DFT results

According to RPBE+D3, Li3PS4 in I-42m (-1% uniaxial strain along [110]) (remark: doubtful) has a hole mass (harmonic mean over directions) of 1.349 m_e. In experiments on NbSrO3 (Pnma), the volume is 13.07 Å³/atom (diffraction). At the DFT-PBE level, cubic perovskite NbSrO3 in Pm-3m, no. 221 shows a volume of 13.5 Å³/atom.